Simulation summary

SrLu2O(BO3)2 (Amm2); DFT-r2SCAN; volume 12.9 Å³ per atom
Li6AsI3 (P63mc); r²SCAN+D4; volume 25.6 Å³ per atom
rubidium magnesium beryllium fluoride Rb2MgBeF6 (Fm-3m); DFT-PBE; volume 12.6 Å³ per atom
La2SiO4(CN2) (P21/c); DFT-r2SCAN; volume 13.4 Å³ per atom
W3Mn3Be2B (P-62m); DFT-r2SCAN; volume 10.8 Å³ per atom
copper niobium bromide CuNbBr6 (R-3); r²SCAN+D4; volume 26.3 Å³ per atom
Sr3PbTe4 (Pm-3m); r²SCAN+rVV10; volume 36.4 Å³ per atom
TlAlSBr2 (Immm); r²SCAN+rVV10; volume 29.7 Å³ per atom
PtPoO4 (C2/m); r²SCAN+rVV10; volume 14.1 Å³ per atom
ZnCr2O2Cl4 (Cm); DFT-r2SCAN; volume 20.4 Å³ per atom
Ti3Pd3SiP2 (P-62m); DFT-r2SCAN; volume 14.4 Å³ per atom
LuRu4B4 (P42/nmc); DFT-PBE; volume 11.6 Å³ per atom; vs experiment: LuRu4B4 (I41/acd): volume = 11.43 Å³/atom (diffraction)